Compound; Symmetry; Theory; Remark; Result; expt.
Cu2O(SeO3) (copper oxoselenite); P213, cubic; HSE06 hybrid DFT; -; "wavenumber of the most intense infrared band (HSE06) 741 cm^-1; HSE06 integrated intensity of the strongest infrared band 958 km/mol per formula unit; HSE06 total integrated infrared absorption intensity per unit volume 36.67 km/mol per Å³; HSE06 IR intensity ratio I_max/ΣI 29 %; frequency of the highest optical mode at Γ calculated with the HSE06 hybrid functional, neglecting LO–TO splitting 855 cm^-1"; highest zone-centre phonon 831 cm⁻¹ (cubic P2_13, single crystal, 20 K, IR reflectance)
K2HfO3; Cmc21, orthorhombic; HSE06 hybrid DFT; -; "wavenumber of the most intense infrared band (HSE06) 371 cm^-1; HSE06 integrated intensity of the strongest infrared band 1121 km/mol per formula unit; HSE06 total integrated infrared absorption intensity per unit volume 27.32 km/mol per Å³; HSE06 IR intensity ratio I_max/ΣI 38 %; frequency of the highest optical mode at Γ calculated with the HSE06 hybrid functional, neglecting LO–TO splitting 736 cm^-1"; -
Cs2CeO3; Cmc21; HSE06 hybrid DFT; with a line 88% as strong at 239 cm⁻¹; wavenumber of the most intense infrared band (HSE06) 446 cm^-1; -
In2AsP; P-4m2; HSE06 hybrid DFT; -; "wavenumber of the most intense infrared band (HSE06) 302 cm^-1; HSE06 integrated intensity of the strongest infrared band 589 km/mol per formula unit; HSE06 total integrated infrared absorption intensity per unit volume 12.07 km/mol per Å³; HSE06 IR intensity ratio I_max/ΣI 45 %; frequency of the highest optical mode at Γ calculated with the HSE06 hybrid functional, neglecting LO–TO splitting 302 cm^-1"; -
MgNi3O4; Pm-3m, cubic; HSE06 hybrid DFT; -; "wavenumber of the most intense infrared band (HSE06) 395 cm^-1; HSE06 integrated intensity of the strongest infrared band 4201 km/mol per formula unit; HSE06 total integrated infrared absorption intensity per unit volume 62.63 km/mol per Å³; HSE06 IR intensity ratio I_max/ΣI 92 %; frequency of the highest optical mode at Γ calculated with the HSE06 hybrid functional, neglecting LO–TO splitting 507 cm^-1"; -
CuNiO2; I41/amd; HSE06 hybrid DFT; -; "wavenumber of the most intense infrared band (HSE06) 410 cm^-1; HSE06 integrated intensity of the strongest infrared band 1483 km/mol per formula unit; HSE06 total integrated infrared absorption intensity per unit volume 63.33 km/mol per Å³; HSE06 IR intensity ratio I_max/ΣI 62 %; frequency of the highest optical mode at Γ calculated with the HSE06 hybrid functional, neglecting LO–TO splitting 536 cm^-1"; -